At the HSE06 level, ZrCuAg [I4mm] shows a calculated VBM–CBM gap of 0.00 eV.
At the HISS level, tetragonal Li₃UO₄ [I4/mmm] (ε_[100] = +2%, uniaxial) shows a calculated VBM–CBM gap of 5.15 eV.
According to rVV10, hexagonal C₆N₆O₃ [P6₃/m] (4 GPa) has a calculated VBM–CBM gap of 1.73 eV.
According to PBEsol, Na2CuAs [Cmcm] (-1% uniaxial strain along [001]) has a calculated VBM–CBM gap of 0.59 eV.
At the vdW-DF-C09 level, TaPt5 [C2/m] shows a calculated VBM–CBM gap of 0.00 eV.
According to HSE06, monoclinic ordered GeS₁.₅Se₀.₅ [Pm] (using the Hf₂S₃Se cell parameters) has a calculated VBM–CBM gap of 1.06 eV.
At the PBE0 level, monoclinic CuCdGaS₃ [Cm] ((001) in-plane biaxial strain of +3%, no out-of-plane cell relaxation) shows a calculated VBM–CBM gap of 1.90 eV.
As measured, unstrained ZrSiO4 (I41/amd) has a band gap of 7.1 eV (estimate from synchrotron-excited luminescence spectra). At the HSE06 level, tetragonal ZrSiO₄ [I4̄] (using the TiSiO₄ cell parameters) shows a calculated VBM–CBM gap of 6.66 eV.
According to rSCAN, tetragonal PbSr₃S₄ [P4/mmm] (using the BaSr₃S₄ cell parameters) has a calculated VBM–CBM gap of 1.82 eV.
At the HSEsol level, cubic Laves phase TiCr₂ shows a calculated VBM–CBM gap of 0.00 eV.
At the HSE06 level, CdHg2In3Sb3Se3 [Cm] (on the lattice of CdHg2In3Sb3S3) shows a calculated VBM–CBM gap of 0.22 eV.
According to HSE06, cubic Ir₂Si [Fm3̄m] has a calculated VBM–CBM gap of 0.00 eV.
At the HLE17 level, InCrO2 [R-3m] (+1.5% biaxial strain in the (11-20) plane) shows a calculated VBM–CBM gap of 0.00 eV.
At the revPBE0 level, rhombohedral SrCaBi₂O₆ [R3] ((101̄0) biaxial strain, ε = -1.5%) shows a calculated VBM–CBM gap of 4.18 eV.
At the HSE06 level, tetragonal ScMnAsO [P4/nmm] ((001) biaxial strain, ε = +1%) shows a calculated VBM–CBM gap of 0.00 eV.
At the PBEsol level, orthorhombic Co₄GaAl₂Sn [Pmmm] shows a calculated VBM–CBM gap of 0.00 eV.
According to HSE06, rhombohedral RbNS₃ [R3m] (remark: doubtful: it relaxed to a cell whose proportions differ from the given one's by over 8%) has a calculated VBM–CBM gap of 0.62 eV.
According to HSE06, cubic WMo₂Cr [F4̄3m] ((001) biaxial strain, ε = -1.5%) has a calculated VBM–CBM gap of 0.00 eV.
At the optB86b-vdW level, tetragonal Cu₂AlBS₄ [I4̄] ((001) biaxial strain, ε = +1.6%) shows a calculated VBM–CBM gap of 1.85 eV.
Measurements on Li3Sb (Fm-3m) find a band gap of 1.25 eV (β). According to ωB97X, cubic Li₃Sb [Fm3̄m] has a calculated VBM–CBM gap of 4.73 eV.
In the lab, PbO2 (β, P42/mnm) shows an optical gap of 1.7 eV. According to HSE06, alpha-PbO₂ has a calculated VBM–CBM gap of 0.20 eV.
At the HSE06 level, PdNiGeSi [Pmc21] shows a calculated VBM–CBM gap of 0.00 eV.
As measured, MoSSe (P3m1) has an optical gap of 1.78 eV (film, 1 layer, 0 K, photoluminescence of the neutral exciton). According to evGW0@PBEsol, 3R-MoSSe ((0001) in-plane biaxial strain of +1.5%, no out-of-plane cell relaxation) (remark: doubtful: the step to a band edge, which was taken from another method's bands, may not hold here) has a calculated VBM–CBM gap of 1.12 eV.
According to r²SCAN, cubic Pd₆Ag₂B [Fm3̄m] has a calculated VBM–CBM gap of 0.00 eV.
At the HSE06 level, tetragonal BaMgAl [I4/mmm] (ε_[110] = -1%, uniaxial) shows a calculated VBM–CBM gap of 0.00 eV.
According to HISS+SOC, tetragonal Rb₂Ca₂SbBi [P4mm] has a calculated VBM–CBM gap of 1.56 eV.
At the HSE06 level, tetragonal Mg₃Ti₂Ru [P4/mmm] (using the Mg₃Sc₂Ru cell parameters) shows a calculated VBM–CBM gap of 0.00 eV.
At the mTASK level, chalcopyrite GaAlAs2 [I-42d] shows a calculated VBM–CBM gap of 2.63 eV.
At the HSE06 level, monoclinic K₂ScSbTeS₃ [Pm] shows a calculated VBM–CBM gap of 1.90 eV.
According to r²SCAN, rhombohedral NaPS₂ [R3m] has a calculated VBM–CBM gap of 0.84 eV.
According to HSEsol, Ta4ZnAlN2 [P-6m2] (on the lattice of V4ZnAlN2) has a calculated VBM–CBM gap of 0.00 eV.
According to OFR2, monoclinic Zn₃STeSe [Cc] has a calculated VBM–CBM gap of 1.46 eV.